Simulation summary

At the DFT (LDA) level, Ag4BrCl3 (Amm2, orthorhombic) shows a conduction-band effective mass of 0.22 m₀. According to PET-OMat-S (machine-learned potential), Br6IrK2Li (P-3m1, trigonal) has a formation energy from the elements of -1.26 eV atom⁻¹. According to optPBE-vdW, CsNbO3 (cesium metaniobate) (R3m, rhombohedral) has a volume of 15.9 Å³/atom. Experiment gives CsNbO3 (P21/c) a volume of 18.67 Å³/atom (diffraction). At the DFT-HSE06 level, F6PtTl2 (Fm-3m, cubic) shows a volume of 18.9 Å³/atom. According to DFT-HSE06, MgCd2S3 (P-3m1) has a volume of 19.4 Å³/atom. According to HSE06+D3, orthorhombic diantimony triselenide ((010) plane strained biaxially by -1%) has a volume of 27.2 Å³/atom. Measurements on unstrained Sb2Se3 (Pnma) find a volume of 26.92 Å³/atom (diffraction). At the EAM (force field) level, Mo4TaW3 (Pmmm, orthorhombic) shows a frequency of the lowest Γ-point optical mode (negative values denote imaginary frequencies) of 94.57 cm^-1. At the DFT-HSE06 level, Sc2ZnSiO6 (R3) shows a calculated direct band gap of 5.825 eV and a hole conductivity effective mass (directional harmonic mean) of 1.370 m₀.